According to r2SCAN+rVV10, K3SbO4 (space group P2/c) has an average volume per atom of 15.9 Å³ per atom.
According to DFT (r2SCAN), Sc4SiTe3 (121) (space group P2/c) has a surface formation energy of 0.54 J/m2.
At the r2SCAN's bands fitted to HSE06's (with spin-orbit coupling) level, Cd4TeSeS2 (space group I-42m) shows an E_g of the adopted band structure in HSE06 with spin-orbit interaction of 1.44 eV.
According to r2SCAN+DMFT at 600 K with a fixed double counting, FeNi4 (space group I4/m) has a resistivity change with the assumed scattering rate scaled by 0.1 of 15 %, a DMFT power factor in the paramagnetic state at 600 K of 11.2 μW/(cm K²) and an electronic thermal conductivity κ_e in the paramagnetic state at 600 K from DMFT of 21.2 W m⁻¹ K⁻¹.
According to DFT (r2SCAN), Zr3NbC4 (space group R-3m) has a width of the hyperbolic energy window of 0.00 eV, a C* of 0.0, a CIELAB L* of 70, an a* of 0.00, a yellowness (b*) of 0.0 and a smallest principal plasma frequency ħω_p of 4.08 eV.
At the r2SCAN+U level, CaNb2O6 (space group Pc) shows an average volume per atom of 13.1 Å³ per atom. In the lab, CaNb2O6 (Pbcn) shows a volume of 12.41 Å³/atom (diffraction).
At the r2SCAN, from the Fermi surface level, beta-MoB (space group Cmcm) shows an average plasma frequency of 6.87 eV.
At the r2SCAN+rVV10 level, Sn5SbTe4 (space group I4/mmm) shows a width of the hyperbolic energy window of 0.00 eV, a C* of 4, a CIELAB L* of 88.6, an a* of 4, a yellowness (b*) of 0.0 and a smallest principal plasma frequency ħω_p of 2.49 eV.
At the DFT (PBEsol) level, SrNi2As2 (space group I4/mmm) shows a heat of formation of -0.70 eV atom⁻¹.
At the r2SCAN+U level, MnAsO4 (space group P21/c) shows an E(lowest collinear) − E(spin spiral) of 0.0 meV per magnetic atom, a spin rotation per unit length along the spiral propagation direction of 0 ° per nm, a deviation from collinearity of the nearest mutually rotated spins in the spin spiral of 0.00 degrees and a fraction of the spin-twist energy cost canceled by competing exchange interactions of 10 %.
At the AMSET without the carriers' screening of phonons (r2SCAN's bands fitted to HSE06's, with spin-orbit coupling) level, Ag2MgSiTe4 (space group I-4) (temperature: 900, bands: hse06, carriers: holes, doping: 19) shows a p-type carrier mobility at 900 K computed with AMSET of 13 cm2/V·s, an AMSET hole mobility along the second-best axis at 900 K of 13 cm2/V·s, a ratio of POP to total scattering rate for holes in the pristine crystal at T = 900 K of 90 %, a hole POP scattering rate at 900 K (undoped crystal) of 133.4 per ps, a μ_h (p = 10¹⁹ cm⁻³, 900 K, AMSET) of 11 cm2/V·s and a σ (p = 10¹⁹ cm⁻³, 900 K, AMSET) of 18 S/cm.
According to DFT (r2SCAN), CaAg2Si2 (space group I4/mmm) has a density of 5.44 g/cc, a formation energy ΔE_cp relative to the most competing phases of 12 meV atom⁻¹, an atomisation energy per atom of 3.73 eV atom⁻¹ and a total density of states (TDOS) at E_F of 0.26 per eV per atom.
According to r2SCAN with independent particles and HSE06's gap, at long wavelengths, TiSnO4 (space group Cmmm) has a long-wavelength birefringence in the independent-particle approximation of 0.192 and an index of refraction n(λ → ∞) at the independent-particle level of 2.16.
According to G0W0 with spin-orbit coupling, Ga2SiTe (space group I-42d) has a calculated bandgap energy of 1.43 eV.
According to DFT (r2SCAN), TiGeO4 (space group I41md) has an average volume per atom of 9.9 Å³ per atom.
According to DFT (r2SCAN), CaPo (space group Fm-3m) has a highest principal lattice thermal conductivity (LTC) at 300 K from an r2SCAN phonon BTE calculation of 8.05 W m⁻¹ K⁻¹.
According to DFT (r2SCAN), AgGa5Se8 (space group P-42m) has a rigidity modulus of 20 GPa and a modulus of elasticity of 51 GPa.
At the DFT (r2SCAN) level, CuHgSe2 (space group I-42d) shows a density of 7.22 g/cc, a formation energy ΔE_cp relative to the most competing phases of 34 meV atom⁻¹, an atomisation energy per atom of 2.55 eV atom⁻¹ and a total density of states (TDOS) at E_F of 0.69 per eV per atom.
At the DFT (r2SCAN) level, Sc4Al2O (001) (space group I4/mmm) shows a vacuum work function of 3.42 eV.
According to DD-RSH-CAM with spin-orbit coupling, Al2GeSe (space group I-42d) has a calculated energy by which the lowest direct gap exceeds the band gap with the DD-RSH-CAM functional of 0.12 eV.
At the r2SCAN+U level, ZnMnTeO6 (space group P42nm) (temperature: 300) shows a four-phonon scattering fraction for heat-carrying modes at 300 K from the Boltzmann transport equation with r2SCAN+U of 5.6 % and a r2SCAN+U BTE phonon MFP at 50% thermal conductivity accumulation at 300 K of 72.3 nm.
At the DFT (r2SCAN) level, YAlSe3 (space group Pm) shows a density of 4.12 g/cc, a formation energy ΔE_cp relative to the most competing phases of 16 meV atom⁻¹ and an atomisation energy per atom of 4.65 eV atom⁻¹.
At the r2SCAN+rVV10 level, CdSn2As2 (01-12) (space group R-3m) shows a vacuum work function of 4.26 eV.
According to DFT (r2SCAN), Bi2O2Se (space group I4/mmm) has a r2SCAN electronic dielectric constant of 10.96. Experiment gives it an electronic permittivity of 13.3 (single crystal, in the basal plane, infrared reflectivity fit).
At the DFT (r2SCAN) level, Sc2AlN (space group C2/c) shows a density of 3.37 g/cc, a formation energy ΔE_cp relative to the most competing phases of 116 meV atom⁻¹, an atomisation energy per atom of 5.35 eV atom⁻¹ and a total density of states (TDOS) at E_F of 0.33 per eV per atom.
At the DFT (r2SCAN) level, Ag2In2Te3S (space group C2) shows a λ (r2SCAN, 0.1 holes/atom) of 0.38, an ω_log (r2SCAN, 0.1 holes/atom) of 6.2 meV, a r2SCAN superconducting transition temperature from anisotropic theory with 0.1 holes per atom of 0.2 K and a r2SCAN superconducting transition temperature at a doping of 0.1 holes per atom of 0.2 K.
At the r2SCAN+rVV10 level, K2SrMgSb2 (space group Pmc21) shows an average volume per atom of 33.3 Å³ per atom.
According to DFT (PBEsol), ScCoRu (space group Imma) has a density of 7.88 g/cc, a formation energy ΔE_cp relative to the most competing phases of 23 meV atom⁻¹ and a total density of states (TDOS) at E_F of 0.86 per eV per atom.
At the an independent-particle absorption spectrum (r2SCAN, shifted to G0W0's gap) level, beta-LiGaO2 (gap: G0W0, wavelength: 589, thickness: 500) shows a calculated blueshift of the optical absorption onset from the electronic band gap of 0.03 eV, a refractive index at 589 nm of 1.69 and a birefringence at a wavelength of 589 nm of 0.011. As measured, it has a refractive index of 1.7768 (single crystal, at 500 nm, middle principal value).
According to r2SCAN, for the best-conducting or the mean polarisation, LiZn3Ga (space group P21/m) has an energy of the lowest-lying plasmon mode for the most conducting or the mean polarization of 13.05 eV.
According to a fit to the RPA's screening (on r2SCAN's bands), zinc-blende GeSi (space group F-43m) has an inverse screening length of 1.22 Å⁻¹.
At the r2SCAN+DMFT at 600 K with a fixed double counting level, Mg2MnFe3 (space group P63/mmc) (double counting: fixed, bands: r2scan, kelvin: 600, wavelength: 5000) shows a band gap in the paramagnetic state (DMFT optics) of 0.0 eV, a reflectivity at 5000 nm (DMFT) of 85 %, an absorption coefficient at a wavelength of 5000 nm from dynamical mean-field theory of 29.7 per μm, a conductivity spectral weight from 0 to 0.5 eV in DMFT, normalised to its band-theory value of 76 %, a share of incident solar energy absorbed by a flat surface in DMFT of 36.1 % and a DMFT-calculated visible light transmission (VLT) through a 10 nm metal layer of 23 %.